* ThGeO4 (I41/amd): r2SCAN ΔH_f -3.02 eV per atom
* monoclinic LaAg(IO₃)₄ (Cc): r2SCAN+rVV10 ΔH_f -0.91 eV per atom
* monoclinic BiGaBr₄ (C2/m): r2SCAN+D4 ΔH_f -0.76 eV per atom
* KMg2Zn2P3 (R-3m): r2SCAN ΔH_f -0.57 eV per atom
* tetragonal LaCuGe₃ (I4mm): r2SCAN ΔH_f -0.44 eV per atom
* orthorhombic Cs₂GeBrCl₃ (Aem2): r2SCAN ΔH_f -1.65 eV per atom
* K3V(O2)4 (I-42m): r2SCAN+rVV10 ΔH_f -1.49 eV per atom
* hexagonal YAl₂ (P6₃/mmc): PBEsol ΔH_f -0.54 eV per atom [measured: YAl2 (Fd-3m): formation enthalpy -160.4 kJ/mol (Calvet calorimetry)]
* monoclinic K₂TeI₆ (P2₁/c): r2SCAN+rVV10 ΔH_f -0.86 eV per atom
* PbMo₆S₈ Chevrel phase: r2SCAN ΔH_f -0.80 eV per atom
* tetragonal La₂AlCl (I4₁/amd): r2SCAN+rVV10 ΔH_f -1.15 eV per atom
* tetragonal Th₂InH₄ (I4/mcm): r2SCAN ΔH_f -0.55 eV per atom
* tetragonal BS (I4/m): r2SCAN+rVV10 ΔH_f -0.45 eV per atom
* antifluorite Na₂S (Fm3̄m): r2SCAN ΔH_f -1.27 eV per atom [measured: formation enthalpy -372 kJ/mol (cubic, 298 K)]
* Ge2TeO6 (P-31m): r2SCAN ΔH_f -1.46 eV per atom
* triclinic Tl₂TiO₃ (P1̄): r2SCAN ΔH_f -2.04 eV per atom
* Li5Sc2TaO8 (C2): r2SCAN ΔH_f -2.97 eV per atom
* Cd2P3I (C2/c): HSE06 ΔH_f -0.31 eV per atom
* Sr2TcRh4B4 (Fmmm): PBEsol ΔH_f -0.42 eV per atom
* orthorhombic Cs₃AsO₄ (Imm2): PBE0 ΔH_f -1.70 eV per atom [measured: Cs3AsO4 (phase not stated): formation enthalpy -1668.5 kJ/mol (298.15 K)]
* rhombohedral GeSe: vdW-DF-cx ΔH_f -0.25 eV per atom [measured: GeSe (Pnma): formation enthalpy -50.3 kJ/mol, or -0.261 eV/atom (298.15 K, fluorine combustion calorimetry)]
* tetragonal PdBe₃ (I4/mmm): r2SCAN ΔH_f -0.30 eV per atom
* Cr3As (Pm-3n): r2SCAN ΔH_f 0.07 eV per atom
* Pb4MgIn2O8 (P-1): r2SCAN ΔH_f -1.54 eV per atom